crystal	space group	system	method	remark	result	experimental value
MoP	P63/mmc	-	LDA	-	density of electronic states g(E) within roughly 0.2 eV on either side of the Fermi level 0.440 states/eV per atom	-
AgAu₂Sn	F4̄3m, #216	-	RPBE	-	computed band gap Eg 0.0 eV	-
Mn₂Sb₃Sr₂Zn	I4mm, #107	-	SevenNet-0 (machine-learned potential)	without LO-TO splitting	highest optical phonon frequency at Γ 200 cm⁻¹	-
O₆PbSr₂Ti	I4/m, #87	-	LAK	doubtful	harmonic mean of the directional hole effective masses 2.483 m_e	-
AlAsIn₂P₂	P3m1, #156	-	PBEsol	-	C33 131.8 GPa; C44 29.78 GPa; Poisson's ratio (Voigt–Reuss–Hill average) 0.287; Vickers hardness (empirical model) 5.129 GPa; vL (polycrystal) 5.056 km s⁻¹; vt (polycrystal) 2.765 km s⁻¹	-
BaZrNi8Sn2	Cmmm	-	PBEsol	-	density of electronic states g(E) within roughly 0.4 eV on either side of the Fermi level 0.949 states/eV per atom	-
CoTi	Pm3̄m, #221	-1.5% biaxial strain in the (001) plane	LDA	not the ground state	average volume per atom 12 Å3/atom	-
C₁₀Ge₇SiSn₂	C2, #5	+1.5% shear strain between [100] and [001]	PBE	-	harmonic mean of the directional hole effective masses 0.368 m_e; strain energy 1.527 meV/atom; τ 2.535 GPa	-
rock-salt AgCl	Fm-3m	+1.5% shear strain between [001] and [110]	PBEsol	-	strain energy 0.057 meV/atom; τ 0.071 GPa	-
CdGeN₂	R3m, #160	-	MACE-MPA-0 (machine-learned potential)	-	bulk modulus 116 GPa	-
L10 FePt	P4/mmm, #123	-	rSCAN	-	magnetic moment 1.8 Bohr magnetons per atom	net moment = 1.7 μB/atom
Bi₄LaPt₄Y₃	Cm, #8	-1.2% biaxial strain in the (001) plane	PET-OMAD-S (machine-learned potential)	-	strain energy 3.574 meV/atom; ⟨σ∥⟩ (tension positive) -1.926 GPa	-